Computed values

We ran DFT-PBE on the (11-20) facet of Ca2N in R-3m, no. 166 (3.6-Å-thick slab) and found that its mean distance to the nearest neighbour is 2.202 Å, its distance between the film's outermost nuclei is 1.887 Å and its shortest distance between two atoms is 2.202 Å.

When Ge2SSe (alloy, Pnma) is measured, the ionisation energy is 5.6 eV (XPS). When a sheet of Ge2SSe in P21/m (3 layers) is calculated with DFT (LDA), the ionization potential is 4.94 eV.

We ran DFT-HSE06 on OsSbSe in P21/c, no. 14 and found that its theoretical smallest direct gap is 2.022 eV.

When Ag4AlGa3O4Se4 in R3m is calculated with SevenNet-0 (machine-learned potential) (remark: doubtful: it includes the strain energy of another functional's geometry), the energy of mixing from AgAlOSe and AgGaOSe in the R3m structure is -1.179 meV/atom.

When Mg substituting for Sb in Cu2BiSbS4 in Pmn21 (1 in 4) is calculated with DFT-PBEsol, the lattice constant a is 3.829 Å, the lattice constant b is 6.141 Å, the lattice constant c is 13.91 Å, the mean distance from the doped site to its 3 nearest neighbours is 2.495 Å and the change in volume per atom is -0.645 %.

When the (10-10) facet of Ge3Sn in P-3m1, no. 164 (d_slab = 3.6 Å, hydrogen termination) is calculated with DFT-HSE06, the theoretical smallest direct gap is 1.913 eV.

We ran DFT-PBEsol on the (001) facet of NiCoGeSi in P21, no. 4 (9.0-Å-thick slab) and found that its work function is 4.70 eV.

We ran DFT-PBE on the (111) facet of vacancy-ordered double perovskite SnCs2Br6 (18.7-Å-thick slab) and found that its ionization potential is 6.22 eV.

When a two-dimensional (2D) nanosheet of PbO in P4/nmm, no. 129 (4L) is calculated with DFT (LDA), the ionization potential is 4.46 eV.

We ran DFT-PBE on the (010) surface of Ti2N2O in Cc (5.2 Å film) and found that its mean distance to the nearest neighbour is 1.876 Å, its distance between the film's outermost nuclei is 4.341 Å and its shortest distance between two atoms is 1.825 Å.

Experiment gives TiZnO3 (R-3) a band gap of 3.1 eV. When ilmenite-type TiZnO3 is calculated with DFT-PBE, the theoretical band gap is 3.04 eV.

We ran DFT-PBEsol on a neutral In-on-Al antisite in Mg2InAl3O8 in R-3m (28-atom cell, from the pure elements) (remark: doubtful) and found that its defect formation energy is 4.61 eV.

Experimentally, bulk NbLaO4 (monoclinic fergusonite, C2/c) has a band gap of 4.35 eV (powder, UV-vis diffuse reflectance). We ran HSE06@PBE on the (010) facet of fergusonite NbLaO4 (17.1-Å-thick slab) and found that its theoretical smallest direct gap is 5.547 eV.

When SnSi2Ge in Fmm2, no. 42 is calculated with DFT-PBE, the energy of formation is 0.20 eV per atom.

When the (110) facet of Ti2HfN3 in I4/mmm, no. 139 (8.7-Å-thick slab) is calculated with DFT-PBE (remark: doubtful: it includes the strain energy of another functional's geometry), the surface energy is 1.29 J/m².

We ran DFT (LDA) on the (100) facet of NiCoSi4 in Pmmn, no. 59 (7.5-Å-thick slab) and found that its work function is 5.08 eV.